Compound  Space group  System  Theory  Energy of formation [eV/atom]  experiment
Ba4Lu2O4(O2)3  P-1  -  DFT-r2SCAN  -2.69  -
Bi2IrVTe6  P-1  -  r2SCAN+rVV10  -0.29  -
MnCoGa2  P4/mmm  -  DFT-r2SCAN  -0.19  -
Nb2MoZn6  P63/mmc  spin-unpolarized  DFT-r2SCAN  -0.19  -
MgMn3O4  P-43m  -  DFT-HSE06  -2.10  -
SnSe5  P-1  spin-unpolarized  r2SCAN+rVV10  -0.20  -
Hf2TiO5  Pbca  -  r2SCAN+U  -3.52  -
BiSb2Se5  Pbam  spin-unpolarized  r2SCAN+rVV10  -0.30  -
La2FeNi9  Immm  -  DFT-r2SCAN  -0.22  -
Nb6Si  C2/m  -  DFT-r2SCAN  -0.28  -
Tl5PbSi3  C2/c  -  DFT-r2SCAN  0.04  -
In2SnTe  Pmma  -  DFT-r2SCAN  -0.20  -
delafossite cuprous chromite  -  -  DFT-HSE06  -1.72  formation enthalpy -670.8 kJ/mol (delafossite 3R, powder, 298 K, third-law analysis of literature emf data with measured heat capacity)
NbCoOs  Imma  -  DFT-r2SCAN  -0.12  -
Mg10MnBi6Te2  P3m1  -  r2SCAN+rVV10  -0.40  -
Sc4ZrN2  C2/m  -  DFT-r2SCAN  -1.23  -
V3Fe3Sn4  P-1  -  DFT-r2SCAN  -0.01  -
NiZn2Al  P63/mmc  -  DFT-r2SCAN  -0.28  -
Sc4Si3  Pmc21  -  DFT-r2SCAN  -0.80  -
CrFeAl2  Fm-3m  -  DFT-r2SCAN  -0.19  -
La2Tc3O9  C2/c  -  DFT-HSE06  -2.31  -
La2Co2S5  C2/m  -  r2SCAN+rVV10  -1.46  -
Sc2Si  I4/mmm  -  DFT-r2SCAN  -0.65  -
Li12AgTi5Si6O29  Cm  -  DFT-r2SCAN  -2.78  -